First-principles data

cubic HfFe4Zr (F-43m, no. 216) was studied in LDA, where its density of states within about 0.2 eV of the Fermi level equals 1.397 states/eV per atom, its spin polarisation near the Fermi level equals -21.91 % and its largest spin moment on one atom equals 1.136 μB.
Within PBEsol, rhombohedral TaNbV2Se6 (R3, no. 146) is found to have a net moment of 0.25 μB/atom.
Ag7Al (Fmmm) (+3% shear strain between [010] and [100]) was studied in HSE06, where its computed band gap equals 0.00 eV.
Within HSE06, orthorhombic Mg4SSe3 (Amm2, no. 38) is found to have a computed smallest direct gap of 3.667 eV and a hole mass (harmonic mean over directions) of 0.570 m_e.
Within PBEsol, hexagonal plutonium trichloride (P6_3/mmc, no. 194) (remark: without LO-TO splitting) is found to have a top optical phonon of 274 cm-1.
Within r2SCAN+SOC, hexagonal SrAg4Zn (P-6m2, no. 187) (+1% (0001) biaxial strain) is found to have an energy relative to the unstrained cell of 1.304 meV/atom and a mean in-plane stress, positive in tension of 1.004 GPa.
Within HSE06+D3, trigonal In2Al2STe3 (P3m1, no. 156) (-1% (0001) biaxial strain) is found to have a lattice constant a of 4.044 Å, a lattice constant c of 17.60 Å, a density of 4.654 g/cm³, a mean distance to the nearest neighbour of 2.640 Å, a shortest distance from S to its first shell of neighbours of 2.562 Å and a longest distance from S to its first shell of neighbours of 2.562 Å.
As measured, unstrained TiAu (P4/nmm) has a = 3.335, c = 6.028 Å. α-TiAu (-3% (110) biaxial strain) was studied in r2SCAN, where its lattice constant a equals 3.311 Å, its lattice constant c equals 5.908 Å, its density equals 12.57 g/cm³, its mean distance to the nearest neighbour equals 2.644 Å, its shortest distance from Ti to its first shell of neighbours equals 2.644 Å and its longest distance from Ti to its first shell of neighbours equals 3.311 Å.
Measurements on LaBi2O4Cl (P21/c) find a band gap of 2.79 eV (powder, optical absorption edge). Within HISS, tetragonal LaBi2O4Cl (P4/mmm, no. 123) is found to have a computed smallest direct gap of 3.231 eV, a hole mass (harmonic mean over directions) of 0.894 m_e and a median energy of the optical transitions of 8.051 eV.
In the lab, Ca2CuO3 (Immm) at ambient pressure shows a volume of 12.56 Å³/atom (diffraction). Ca2CuO3 (Immm) (at 15 GPa) was studied in WC, where its volume equals 11.1 Å³/atom.
Within r2SCAN, Ba2Au3Sn4As (P-4m2) is found to have a volume of 26.7 Å³/atom.
tetragonal AgAlTiSe4 (I-4, no. 82) was studied in CAM-B3LYP, where its onset of strong absorption (10 per μm) equals 5.235 eV, its reflectance at 589 nm equals 15.00 %, its refractive index at 589 nm equals 2.264, its extinction coefficient at 589 nm equals 0.000, its refractive index at 193 nm equals 2.639 and its extinction coefficient at 193 nm equals 1.516.
MgV4Co5 (P4/mmm) was studied in SevenNet-0 (machine-learned potential), where its volume equals 12.6 Å³/atom.
When C6H12O6Re2S2 (P-1) at ambient pressure is measured, the volume is 11.32 Å³/atom (173 K, diffraction). Within rVV10, C6H12O6Re2S2 (P-1) (at 2 GPa) is found to have a volume of 10.0 Å³/atom.
Within PBEsol, Ag2CO3 (P21/m) is found to have a mean electron mass of 0.78 m_e.
Within r2SCAN, orthorhombic Ru2Ni3Al3Si2 (Amm2, no. 38) is found to have a density of states within about 0.2 eV of the Fermi level of 0.282 states/eV per atom.
Ag3HfF7 (Cm) was studied in r2SCAN, where its volume equals 14.3 Å³/atom.
Within r2SCAN, trigonal Cs2YScSe4 (P-3m1, no. 164) (at the lattice parameters of Cs2YScS4) is found to have a mean electron mass of 0.49 m_e.
Within HSE03, tetragonal LaRhPtSi2 (P4/nmm, no. 129) is found to have a computed band gap of 0.00 eV.
Rh3Ni3Cu (Cm) (on the lattice of Co3Ni3Cu) was studied in r2SCAN, where its mean distance to the nearest neighbour equals 2.426 Å and its mean distance from the Rh site to its 12 nearest neighbours equals 2.485 Å.
Within r2SCAN, tetragonal NiPtCo6 (P4/nmm, no. 129) is found to have a density of states within about 0.4 eV of the Fermi level of 0.880 states/eV per atom, a spin polarisation near the Fermi level of -68.74 % and a largest spin moment on one atom of 2.049 μB.
Within r2SCAN, tetragonal VPt5 (P4/mmm, no. 123) is found to have a computed band gap of 0.00 eV.
PdAg2Se (Cmcm) (-1.5% biaxial strain in the (001) plane) was studied in PBEsol, where its density of states within about 0.2 eV of the Fermi level equals 0.145 states/eV per atom, its energy relative to the unstrained cell equals 3.269 meV/atom and its mean in-plane stress, positive in tension equals -2.018 GPa.
Within HSE06, monoclinic CSi5 (P2/c, no. 13) is found to have a computed band gap of 0.34 eV.
cubic CsCrO2 (Fd-3m, no. 227) was studied in r2SCAN+rVV10, where its volume equals 19.2 Å³/atom.
Within r2SCAN, monoclinic violet tungsten oxide (P2/m, no. 10) (+0.75% (001) biaxial strain) is found to have a density of states within about 0.4 eV of the Fermi level of 0.190 states/eV per atom and a mean in-plane stress, positive in tension of 3.674 GPa.
Within r2SCAN, rhombohedral Mg3Pb4S7 (R-3m, no. 166) (at 1.5 GPa) is found to have a lattice constant a of 3.924 Å, a lattice constant c of 69.66 Å, a density of 6.038 g/cm³, a mean distance to the nearest neighbour of 2.786 Å, a shortest distance from S to its first shell of neighbours of 2.647 Å and a longest distance from S to its first shell of neighbours of 2.947 Å.
tetragonal ZrNbTa2Ge2 (P4mm, no. 99) was studied in PET-OMat-S (machine-learned potential) (remark: without LO-TO splitting), where its top optical phonon equals 252 cm-1.
In the lab, unstrained Mg2PN3 (Cmc21) shows a band gap of 5.0 eV (powder, diffuse reflectance). Within HSE06, orthorhombic Mg2PN3 (Cmc2_1, no. 36) (-2.4% (100) biaxial strain) is found to have a computed band gap of 5.33 eV.
Experiment gives GaSe (P63mc) a hole mass of 1.17 m_e (film, 3 layers, in the basal plane, room-temperature ARPES). Within rev-vdW-DF2, δ-gallium selenide (shear strain of +2.4% between the [11-20] and [0001] directions) is found to have a hole mass (harmonic mean over directions) of 0.192 m_e, an energy relative to the unstrained cell of 0.394 meV/atom and a shear stress of 0.212 GPa.
Within GW (G₀W₀@HSE06), tetragonal PbZn4SSe4 (I-4m2, no. 119) is found to have a computed smallest direct gap of 2.338 eV.
rhombohedral Ti2CoPtSi2 (R3m, no. 160) was studied in r2SCAN, where its volume equals 15.8 Å³/atom.